Calculated properties

Within HSE06@PBE, a sheet of 1T-SnSe2 in P-3m1 (2 layers) is found to have a calculated band gap of 1.3 eV. When bulk SnSe2 (P-3m1) is measured, the band gap is 1.03 eV.
Within PW91, the body-centered cubic Au(110) surface (4.7 Å film) is found to have a work function of 5.3 eV. In the lab, Au (fcc, Fm-3m) shows a work function of 5.2 eV (single crystal, (110) face).
Within DFT (r2SCAN), the CoMnSi(010) surface in Pnma (7.1 Å film) is found to have a calculated band gap of 0.0 eV.
SnMnSrBaO6 in P3m1 was studied in AM05+U, where its volume equals 15 Å³ per atom.
Within PBE+D4, the CdMgTe2(11-20) surface in R3m (9.2 Å film) is found to have an ionization energy of 5.6 eV.
Within MACE-MPA-0 (machine-learned potential), the FeB-type NiY(001) surface in Pnma (5.4 Å film) is found to have a surface energy of 1.1 J/m².
Within rev-vdW-DF2, a two-dimensional crystal of SiH in P-3m1 (4 layers) is found to have an electron affinity of 3.3 eV.
A neutral magnesium antisite on the zinc site (MgZn) (site 4 of 4) in Zn4CdMgO6 in P3m1 (36-atom cell, from the pure elements) was studied in DFT (PBEsol), where its formation energy equals -2.5 eV.
Within r2SCAN+rVV10, a sheet of orthorhombic GeS in Pnma (2 layers) is found to have an electron affinity of 3.5 eV. When GeS (Pnma) is measured, the electron affinity is 4.11 eV (photoemission ionisation energy minus band gap).
Substitutional lead on the bismuth site (PbBi) in AlBi2ScO6 in R-3 (1 in 8) was studied in SevenNet-l3i5 (machine-learned potential), where its substitution energy equals 0.6 eV.
Within DFT (r2SCAN), Bi2Ca12PSb3O3 in Fmm2 (remark: doubtful: it includes the strain energy of another functional's geometry) is found to have a formation energy of -1.8 eV per atom.
A neutral nitrogen interstitial (N_i) in GaIn2Sc2N5 in R3m (30-atom cell) was studied in DFT (PBE), where its net spin moment of the cell equals 1 μB and its largest spin moment on one atom equals 0.308 μB.